Compound, Space group, System, Theory, Remark, Result, expt.
AgSbS₁₆F₆, C2/c, at 1 gigapascals, HSE06+D3(BJ), -, V/N 19.9 Å3/atom, AgSbS16F6 (C2/c) at ambient pressure: volume 21.92 Å³/atom (diffraction)
ScGaBr₆, Fm-3m, -, DD-r2SCANH, -, theoretical minimum vertical band gap 2.142 eV, -
1T-SiTe₂, -, -1.5% uniaxial deformation along [11-20], r2SCAN+rVV10, -, density of electronic states g(E) within roughly 0.2 eV on either side of the Fermi level 0.393 states/eV per atom; avg. Fermi velocity vF 5.302 10⁵ m/s, -
Co₂Pt₄AuNi, P4mm, -, HSE12, -, density of electronic states g(E) within roughly 0.2 eV on either side of the Fermi level 0.301 states/eV per atom; spin polarization near the Fermi level -27.57 %; max. atomic spin moment ms 2.484 μ_B, -
C20H16Cl4Cu4As4, P-1, -, r2SCAN+rVV10, doubtful, conduction-band effective mass 4.22 m0, -
MoS2, P63mc, -, r2SCAN+D3(BJ), doubtful, lattice parameter c 11.92 Å, -
Ir₂NiCu₂Al₅, Cm, "(010) biaxial strain, ε = +3%", r²SCAN, -, V/N 14.9 Å3/atom, -
TiPdSi, P6₃mc, -, HSE, -, lowest optical-branch frequency at the BZ center (negative for an imaginary mode) 117.0 1/cm, -